Computed values

LiAl (P4/mmm)
functional: GGA-PBEsol
density: 1.857 g/cm³
mean distance to the nearest neighbour: 2.702 Å
lattice constant a: 3.068 Å
lattice constant c: 3.222 Å
mean distance from the Al site to its 8 nearest neighbours: 2.702 Å
observed: LiAl (δ, cubic, Fd-3m): density 1.725 g/cm³

ZnTe (F-43m), +2.25% biaxial strain in the (001) plane
functional: HSE06@PBE
calculated smallest direct gap: 1.971 eV
observed: unstrained ZnTe (F-43m): band gap 2.39 eV (2 K)

AuCuSn8 (C222)
functional: SevenNet-0 (machine-learned potential)
volume: 25.5 Å³/atom

zinc-blende GaAs, +1.6% strain along [110], no Poisson relaxation
functional: SevenNet-0 (machine-learned potential)
energy relative to the unstrained cell: 1.795 meV/atom
uniaxial stress, positive in tension: 1.493 GPa

RhAl₃ (#221)
functional: rev-vdW-DF2
formation energy: -0.42 eV/atom

GaS, sheet, +1.6% uniaxial strain along a shortest lattice vector
functional: GGA-PBEsol
energy relative to the unstrained cell: 1.472 meV/atom

Nb3WNi4Si4 (Pm)
functional: MACE-MPA-0 (machine-learned potential)
formation energy: -0.64 eV/atom

VS2, sheet, on the lattice of WS2
functional: GGA-PBE
lowest optical phonon at the zone centre (negative if imaginary): 198.9 cm⁻¹

MnCoNi2B2 (Fmm2)
functional: WC
density of states within about 0.2 eV of the Fermi level: 0.862 states/eV per atom
spin polarisation near the Fermi level: -1.19 %
largest spin moment on one atom: 2.007 μB

TaN (#186)
functional: GGA-PBE
remark: doubtful
mean Fermi velocity: 2.995 10⁵ m/s

Mg₄ReGa (#216)
functional: AM05
volume: 17.9 Å³/atom

NbTi₃C₄ (#47)
functional: GGA-PBE
remark: doubtful: the k-mesh, or the interpolation on it, may be too coarse
density of states within about 0.2 eV of the Fermi level: 0.242 states/eV per atom

CuPt-ordered InGaAs2 (R3m)
functional: HSE06
calculated smallest direct gap: 0.208 eV
observed: Ga0.5In0.5As (alloy, F-43m): band gap 0.75 eV

BaMnSb₂ (#139)
functional: RPBE
remark: not the ground state
calculated band gap: 0.00 eV

CO₂ (#182)
functional: GGA-PBE
volume: 9.0 Å³/atom
observed: CO2 (Pa-3): volume 14.82 Å³/atom (150 K, diffraction)

ZnGeN₂ (#156), in the unit cell of ZnSiN₂
functional: revPBE+D3(BJ)
remark: without LO-TO splitting
highest zone-center phonon frequency: 860 cm-1
observed: unstrained ZnGeN2 (Pna21): highest zone-centre phonon 785.9 cm⁻¹ (single crystal, polarized micro-Raman)

Li₃SI (#146)
functional: GGA-PBE
density: 2.810 g/cm³
mean distance to the nearest neighbour: 2.537 Å
lattice constant a: 6.688 Å
lattice constant c: 8.228 Å
mean distance from the Li site to its 2 nearest neighbours: 2.373 Å

rock-salt RbCl (#225), at a pressure of 1.5 GPa
functional: GW (G₀W₀@PBE)
calculated band gap: 8.03 eV
observed: RbCl (Fm-3m) at ambient pressure: band gap 8.29 eV

Sr₄Cl₅F₃ (#215)
functional: r²SCAN
density: 3.318 g/cm³
mean distance to the nearest neighbour: 2.849 Å
lattice constant a: 6.639 Å
mean distance from the Sr site to its 8 nearest neighbours: 2.876 Å

PtAl₃ (#166), in the unit cell of NiAl₃
functional: GGA-PBEsol
mean distance to the nearest neighbour: 2.600 Å
mean distance from the Pt site to its 6 nearest neighbours: 2.568 Å

Cu (Fm-3m)
functional: PBE+SOC
density of states within about 0.2 eV of the Fermi level: 0.312 states/eV per atom
mean Fermi velocity: 10.75 10⁵ m/s

Si₅GeN₈ (#6), -1.5% biaxial strain parallel to (001)
functional: GFN1-xTB (tight binding)
hole mass (harmonic mean over directions): 1.901 m_e
energy relative to the unstrained cell: 5.310 meV/atom
mean in-plane stress, positive in tension: -4.958 GPa

C15 ZrZn₂
functional: GGA-PBEsol
lattice constant a: 7.275 Å
density: 7.659 g/cm³
mean distance to the nearest neighbour: 2.720 Å
observed: a = 7.41 Å (cubic), density 7.16 g/cm³ (cubic)

Sn₂STe (#166)
functional: PET-OMAD-S (machine-learned potential)
bulk modulus: 52 GPa